Computed values

With PET-MAD-S 1.6 (machine-learned potential), we obtain for NbHfN<sub>2</sub> (P4/mmm, No. 123) a c<sub>44</sub> of 33.75 GPa, a ν (Hill average) of 0.341, a polycrystalline longitudinal sound velocity of 5.665 km s⁻¹, a shear sound speed (polycrystalline) of 2.785 km s⁻¹ and a Debye temperature from elastic constants of 415.9 K. With GFN1-xTB (tight binding), we obtain for Sn<sub>3</sub>GeSi<sub>2</sub> (P3m1, No. 156) a c<sub>44</sub> of 18.02 GPa, a ν (Hill average) of 0.355, a calculated Vickers hardness (empirical relation) of 3.276 GPa, a polycrystalline longitudinal sound velocity of 4.462 km s⁻¹, a shear sound speed (polycrystalline) of 2.116 km s⁻¹ and a Debye temperature from elastic constants of 234.2 K. Calculations on WZ InAs (constrained to the InP lattice) with DFT-PBE yield a c<sub>44</sub> of 18.64 GPa, a ν (Hill average) of 0.369, a polycrystalline longitudinal sound velocity of 4.302 km s⁻¹, a shear sound speed (polycrystalline) of 1.959 km s⁻¹ and a Debye temperature from elastic constants of 220.7 K. Experimentally, unstrained InAs (F-43m) has a Poisson's ratio of 0.28 (polycrystal), a longitudinal speed of sound of 4.35 km/s and a transverse speed of sound of 2.35 km/s. Experimentally, unstrained InAs (sphalerite, F-43m) has a Debye temperature of 249 K (0 K). Calculations on purple plague (AuAl2) (Fm-3m) (on the lattice of AuGa2) with DFT-PBE yield a c<sub>44</sub> of 46.71 GPa, a ν (Hill average) of 0.283, a polycrystalline longitudinal sound velocity of 4.149 km s⁻¹, a shear sound speed (polycrystalline) of 2.282 km s⁻¹ and a Debye temperature from elastic constants of 279.5 K. As measured, unstrained AuAl2 (CaF2 type, Fm-3m) has a Debye temperature of 297 K (calorimetric, from 1.4-4.2 K heat capacity, low-temperature calorimetry). With MACE-MPA-0 (machine-learned potential), we obtain for δ-WN a c<sub>44</sub> of 190.2 GPa, a ν (Hill average) of 0.312, a polycrystalline longitudinal sound velocity of 6.864 km s⁻¹, a shear sound speed (polycrystalline) of 3.585 km s⁻¹ and a Debye temperature from elastic constants of 557.3 K. With PET-OMat-S (machine-learned potential), we obtain for Cd2SSe (P3m1) (on the lattice of Hg2SSe) a c<sub>44</sub> of 14.92 GPa, a ν (Hill average) of 0.322, a polycrystalline longitudinal sound velocity of 3.632 km s⁻¹, a shear sound speed (polycrystalline) of 1.860 km s⁻¹ and a Debye temperature from elastic constants of 202.1 K. Calculations on Mn<sub>2</sub>FeAuO<sub>6</sub> (R3, No. 146) with SevenNet-l3i5 (machine-learned potential) yield a c<sub>44</sub> of 23.84 GPa, a ν (Hill average) of 0.402, a polycrystalline longitudinal sound velocity of 5.292 km s⁻¹, a shear sound speed (polycrystalline) of 2.143 km s⁻¹ and a Debye temperature from elastic constants of 324.2 K. With DFT-PBEsol, we obtain for B2 RhY a c<sub>44</sub> of 40.97 GPa, a ν (Hill average) of 0.361, a polycrystalline longitudinal sound velocity of 4.568 km s⁻¹, a shear sound speed (polycrystalline) of 2.133 km s⁻¹ and a Debye temperature from elastic constants of 266.4 K. With MACE-MPA-0 (machine-learned potential), we obtain for AlInO<sub>3</sub> (R-3, No. 148) a c<sub>44</sub> of 80.48 GPa, a ν (Hill average) of 0.295, a polycrystalline longitudinal sound velocity of 7.221 km s⁻¹, a shear sound speed (polycrystalline) of 3.891 km s⁻¹ and a Debye temperature from elastic constants of 584.9 K. Calculations on VMnSr<sub>2</sub>O<sub>6</sub> (P4/mmm, No. 123) with PET-OMat-S (machine-learned potential) yield a c<sub>44</sub> of 89.63 GPa, a ν (Hill average) of 0.239, a polycrystalline longitudinal sound velocity of 6.687 km s⁻¹, a shear sound speed (polycrystalline) of 3.917 km s⁻¹ and a Debye temperature from elastic constants of 564.3 K. With PBE+rVV10L, we obtain for Cu a c<sub>44</sub> of 82.76 GPa, a ν (Hill average) of 0.338, a polycrystalline longitudinal sound velocity of 4.926 km s⁻¹, a shear sound speed (polycrystalline) of 2.438 km s⁻¹ and a Debye temperature from elastic constants of 357.6 K. In experiments on it, the C44 is 75.39 GPa (single crystal, 300 K), the Poisson's ratio is 0.34 (fcc, 298 K), the longitudinal speed of sound is 4.76 km/s (polycrystal, 295 K), the transverse speed of sound is 2325 m/s (298 K, annealed) and the Debye temperature is 343 K (calorimetric, low temperature). Calculations on Ga<sub>3</sub>NAs<sub>2</sub> (I-4m2, No. 119) (constrained to the Al<sub>3</sub>NAs<sub>2</sub> lattice) with PET-OMat-S (machine-learned potential) yield a c<sub>44</sub> of 60.60 GPa, a ν (Hill average) of 0.280, a polycrystalline longitudinal sound velocity of 5.464 km s⁻¹, a shear sound speed (polycrystalline) of 3.019 km s⁻¹ and a Debye temperature from elastic constants of 381.0 K. With Tersoff (force field), we obtain for ordered Si<sub>0.5</sub>Ge<sub>0.5</sub> (P3m1, No. 156) a c<sub>44</sub> of 50.14 GPa. Calculations on ZnCdMg<sub>2</sub>O<sub>4</sub> (P4/mmm, No. 123) with MACE-MPA-0 (machine-learned potential) yield a c<sub>44</sub> of 77.57 GPa. With PET-OMat-S (machine-learned potential), we obtain for SrZrPd2Bi2 (R3m) a c<sub>44</sub> of 25.47 GPa, a ν (Hill average) of 0.290, a polycrystalline longitudinal sound velocity of 3.330 km s⁻¹, a shear sound speed (polycrystalline) of 1.811 km s⁻¹ and a Debye temperature from elastic constants of 202.2 K. Calculations on RuCoSn8 (I-4c2) with SevenNet-0 (machine-learned potential) yield a c<sub>44</sub> of 9.56 GPa, a ν (Hill average) of 0.405, a polycrystalline longitudinal sound velocity of 3.227 km s⁻¹, a shear sound speed (polycrystalline) of 1.291 km s⁻¹ and a Debye temperature from elastic constants of 152.8 K. Calculations on PdCoPt3Ni3 (P-4m2) with SevenNet-l3i5 (machine-learned potential) yield a c<sub>44</sub> of 109.6 GPa. Calculations on NbN (Fm-3m) with DFT-PBEsol yield a c<sub>44</sub> of 85.05 GPa, a ν (Hill average) of 0.311, a polycrystalline longitudinal sound velocity of 7.924 km s⁻¹, a shear sound speed (polycrystalline) of 4.151 km s⁻¹ and a Debye temperature from elastic constants of 631.6 K. Experimentally, it has a C44 of 117 GPa (295 K, neutron scattering), a Poisson's ratio of 0.26 (sound velocity) and a Debye temperature of 363 K (calorimetric, heat capacity). Experimentally, NbN (hexagonal epsilon-NbN, P63/mmc) has a longitudinal speed of sound of 8.77 km/s (ceramic, 300 K, ultrasonic interferometry) and a transverse speed of sound of 4.91 km/s (ceramic, 300 K, ultrasonic interferometry). Calculations on InSc<sub>2</sub>N<sub>3</sub> (I4/mmm, No. 139) with PET-OMat-S (machine-learned potential) yield a c<sub>44</sub> of 125.0 GPa, a ν (Hill average) of 0.231, a polycrystalline longitudinal sound velocity of 7.698 km s⁻¹, a shear sound speed (polycrystalline) of 4.552 km s⁻¹ and a Debye temperature from elastic constants of 654.6 K. With PET-OMAD-S (machine-learned potential), we obtain for Nb<sub>2</sub>Ta<sub>2</sub>HfN<sub>5</sub> (I4/mmm, No. 139) a c<sub>44</sub> of 85.53 GPa. With PET-MAD-S 1.6 (machine-learned potential), we obtain for PbSn<sub>3</sub>Si (R3m, No. 160) a c<sub>44</sub> of 17.73 GPa. With MACE-MPA-0 (machine-learned potential), we obtain for Co<sub>7</sub>GeSi (P3m1, No. 156) a c<sub>44</sub> of 50.81 GPa. With PET-OMat-S (machine-learned potential), we obtain for ordered Sn<sub>0.1</sub>Ge<sub>0.7</sub>Si<sub>0.2</sub> (R3m, No. 160) a c<sub>44</sub> of 35.47 GPa. With PET-OMat-S (machine-learned potential), we obtain for Rb<sub>3</sub>Cl<sub>2</sub>Br (P-3m1, No. 164) a c<sub>44</sub> of 12.15 GPa, a ν (Hill average) of 0.300, a polycrystalline longitudinal sound velocity of 2.714 km s⁻¹, a shear sound speed (polycrystalline) of 1.452 km s⁻¹ and a Debye temperature from elastic constants of 149.2 K.